DFT results

Calculations on the Co1 In2 Na3 O6(010) surface (space group No. 12) (t$_{film}$ = 4.7 Å) with PBEsol+U (remark: doubtful: it includes the strain energy of another functional's geometry) yield a γ$_{surf}$ of 1.40 J m⁻².
With DFT-LDA, we obtain for a neutral O$_{i}$ center in ordered LaCl$_{1.5}$I$_{1.5}$ (space group No. 38) (24-atom supercell, referenced to the pure elements) an E$_{f}$ of -0.84 eV.
Calculations on the (110) surface of HfZrO4 (space group I41/a) (3.6 Å film) with HSE06@PBE yield a calculated minimum direct energy gap of 5.640 eV.
With GGA-PBE, we obtain for the (111) surface of cubic BaF2 (space group Fm-3m) (14.4 Å film) a CBM depth below vacuum of 1.15 eV.
Calculations on the rock-salt AlAs(001) surface (space group No. 225) (t$_{film}$ = 7.9 Å) with PBE+D3(BJ) (remark: doubtful: it includes the strain energy of another functional's geometry) yield a γ$_{surf}$ of 0.83 J m⁻².
With GGA-PBEsol, we obtain for the (001) surface of Na4IrO4 (space group I4/m) (9.4 Å film) a work function of 3.26 eV.
Calculations on Bi substituting for Sr in cubic SrTiO3 (space group Pm-3m) (1 in 8) with r²SCAN yield a unit-cell edge length a of 3.914 Å, a ⟨d⟩ from the doped site to its 12 NNs of 2.726 Å and a relative change in mean atomic volume of 0.072 %.
Calculations on the F3 Lu1(11$\bar{2}$0) surface (space group No. 164) (t$_{film}$ = 7.7 Å) with WC yield a calculated minimum direct energy gap of 6.612 eV.
Calculations on the C2 Mo1 Ti1(11$\bar{2}$0) surface (space group No. 166) (t$_{film}$ = 4.5 Å) with GGA-PBEsol yield a work function of 4.23 eV.
Calculations on a neutral V$_{Ca}$ center (next to 6 Cl) in a sheet of Ca1 Cl1 F1 (calculated in a cell of 36 atoms) with GGA-PBE (remark: doubtful) yield a work function of 7.66 eV.
Calculations on pyrite-type CuS$_{2}$ with r²SCAN yield a volume per atom of 16.1 Å³ per atom. Measurements on it find a volume of 16.17 Å³/atom (diffraction).
With DFT-LDA, we obtain for a neutral V$_{I}$ center in a sheet of C1 I1 Y1 (calculated in a cell of 24 atoms) (remark: doubtful) a work function of 4.05 eV.